Simulation summary

According to PET-OMat-S (machine-learned potential), GaCuRhCa2 (Imm2, no. 44) (at a pressure of 1.5 GPa) has a lowest optical phonon at the zone centre (negative if imaginary) of 101.9 cm⁻¹.
At the r2SCAN meta-GGA level, Zn4Au5Ag (C2/m, no. 12) shows a formation energy of -0.2 eV/atom.
According to r2SCAN meta-GGA, AlGeO3 (P-31m) has a lattice constant a of 4.823 Å, a lattice constant c of 5.787 Å, a density of 4.205 g/cm³, a mean distance to the nearest neighbour of 1.808 Å, a shortest distance from Ge to its first shell of neighbours of 1.787 Å and a longest distance from Ge to its first shell of neighbours of 1.787 Å.
According to r²SCAN+rVV10, Ga4V2Ag (I4/mmm, no. 139) has a density of states within about 0.2 eV of the Fermi level of 0.489 states/eV per atom.
At the r2SCAN meta-GGA level, PoGa2S4 (I4/m, no. 87) shows a lowest optical phonon at the zone centre (negative if imaginary) of 94.36 cm⁻¹, a mean electronic relative permittivity of 6.592, a long-wavelength refractive index (mean over directions) of 2.567 and a birefringence (extraordinary less ordinary index) of -0.357.
According to HSE12, VTa2N3 (R32) (on the lattice of VW2N3) has a density of states within about 0.2 eV of the Fermi level of 0.019 states/eV per atom.
According to PET-OMat-S (machine-learned potential), Ga2ZrLuLa (I-4m2, no. 119) has an elastic constant C44 of 31.69 GPa, a Poisson's ratio (Hill average) of 0.298, a longitudinal speed of sound in a polycrystal of 3.630 km/s, a transverse speed of sound in a polycrystal of 1.946 km/s and an elastic Debye temperature of 221.1 K.
According to DFT (PBEsol), AlCdPSe (R3m, no. 160) has a formation energy of -0.5 eV/atom.
At the PET-OMAD-S+D3(BJ) (machine-learned potential) level, Mg2Hg3Zn3Te8 (P3m1) (remark: without LO-TO splitting) shows a highest zone-center phonon of 287 cm-1.
According to DFT (PBEsol), SrMn2Sb2 (P-3m1) (+1% biaxial strain in the (0001) plane) (remark: not the ground state) has a lattice constant a of 4.302 Å, a lattice constant c of 7.842 Å, a density of 5.827 g/cm³, a mean distance to the nearest neighbour of 2.740 Å, a shortest distance from Sr to its first shell of neighbours of 3.284 Å and a longest distance from Sr to its first shell of neighbours of 3.284 Å. In the lab, unstrained SrMn2Sb2 (trigonal CaAl2Si2-type, P-3m1) shows a = 4.589, c = 7.753 Å (300 K, hexagonal setting, powder XRD).
At the rVV10 level, Pb3O4 (P2_1/c, no. 14) shows a lowest optical phonon at the zone centre (negative if imaginary) of 47.26 cm⁻¹.
At the DFT (PBEsol) level, W4GeSi7 (P4mm, no. 99) (remark: without LO-TO splitting) shows a highest zone-center phonon of 436 cm-1.
At the MACE-MPA-0 (machine-learned potential) level, Cu3Au-type Pt3Mn (biaxially strained by +1% in the (111) plane) (remark: without LO-TO splitting) shows a highest zone-center phonon of 187 cm-1.
According to DFT (PBEsol), Nb5VN6 (P-62m, no. 189) has a lowest optical phonon at the zone centre (negative if imaginary) of 186.3 cm⁻¹, a resistivity from phonons at 300 K (in the basal plane) of 21.67 μΩ cm, a resistivity from phonons at 300 K (along c) of 15.18 μΩ cm, an electron-phonon coupling constant λ of 0.181 and an electrons' mean free path at 300 K of 12.61 nm.
At the HSE06+BSE level, Mg2ZrO4 (Pbam) (on the lattice of Mg2TiO4) shows a binding energy of the lowest direct exciton of 0.737 eV, an energy of the lowest bright exciton of 4.627 eV and a refractive index at 589 nm with excitons of 2.018.
At the revPBE0+SOC level, Mo3WSe4Te4 (P3m1, no. 156) (applied [1-100]–[11-20] shear of +1.12%) shows a calculated smallest direct gap of 1.143 eV.
According to DFT-LDA, Cd4HgO5 (I4/m) has a volume of 13 Å³/atom.
According to HSE06 hybrid DFT, SnPb3STe2Se (Pm) has a calculated band gap of 0.4 eV.
At the DD-r²SCANH level, cinnabar (HgS) (P3221) (-1.5% biaxial strain in the (10-10) plane) shows a calculated band gap of 2.2 eV. In experiments on unstrained HgS (P3221), the band gap is 2.0 eV.
According to PET-OMAD-S (machine-learned potential), CdMg4S2Se3 (R3m) has a formation energy of -1.1 eV/atom.
According to DFT (PBEsol), Al2Co3Cd (P4/mmm, no. 123) has a formation energy of -0.3 eV/atom.
According to DFT (PBEsol), Hf2Sb (Fmmm) has a volume of 21 Å³/atom.
According to r2SCAN meta-GGA, Au4Ta (C2/m, no. 12) (lattice parameters set to VAu4 values) has a density of states within about 0.4 eV of the Fermi level of 0.687 states/eV per atom and a highest zone-centre vibration of the computed cell of 154.5 cm⁻¹.
According to r2SCAN meta-GGA, BiZn3ClI2 (Pm, no. 6) (remark: without LO-TO splitting) has a highest zone-center phonon of 215 cm-1.
At the r2SCAN meta-GGA level, ScBa2AsS3O3 (Fmm2, no. 42) shows a density of 4.598 g/cm³, a mean distance to the nearest neighbour of 2.249 Å, a lattice constant a of 7.569 Å, a lattice constant b of 9.845 Å, a lattice constant c of 10.44 Å and a mean distance from O to its 2 nearest neighbours of 2.047 Å.
According to BEEF-vdW, Rh2Ba2Si3Ge3 (C2, no. 5) (-2.25% uniaxial deformation along [001]) has a density of states within about 0.2 eV of the Fermi level of 0.435 states/eV per atom, an energy relative to the unstrained cell of 3.757 meV/atom and a uniaxial stress, positive in tension of -2.472 GPa.
At the r2SCAN meta-GGA level, Ti3GeN2 (P6_3/mmc, no. 194) shows a formation energy of -1.5 eV/atom.
At the r2SCAN meta-GGA level, CrTiN (P4/nmm, no. 129) shows a lattice constant a of 2.949 Å, a lattice constant c of 7.092 Å, a density of 6.131 g/cm³, a mean distance to the nearest neighbour of 2.011 Å and a mean distance from N to its 6 nearest neighbours of 2.076 Å.
At the r²SCAN+D3(BJ)-ATM level, ZnBaOS (P6_3mc, no. 186) shows a formation energy of -2.0 eV/atom.
At the DFT (PBEsol) level, HgPbF6 (R-3) shows a lowest optical phonon at the zone centre (negative if imaginary) of 74.56 cm⁻¹.
According to rMS-RPBEl, AlAu2Mg (P4/mmm, no. 123) has a volume of 17 Å³/atom.
At the r2SCAN meta-GGA level, Al2GaScN4 (P-42m, no. 111) (biaxially strained by +1.5% in the (001) plane) shows a lowest optical phonon at the zone centre (negative if imaginary) of 209.3 cm⁻¹, a mean lattice thermal conductivity at 300 K of 67.43 W/(m K), a lattice thermal conductivity across the c axis at 300 K of 68.29 W/(m K), a lattice thermal conductivity along the c axis at 300 K of 65.71 W/(m K) and a mean lattice thermal conductivity at 300 K with a single isotope of each element of 68.98 W/(m K).